1. cubic LuPo (lutetium polonide) [#225]: PET-MAD-S 1.6 (machine-learned potential) cell volume per atom 30 A^3/atom; vs lab value: volume 29.20 Å³/atom (diffraction)
2. orthorhombic Mo₂W₆Cr [#71]: r2SCAN+rVV10 cell volume per atom 15 A^3/atom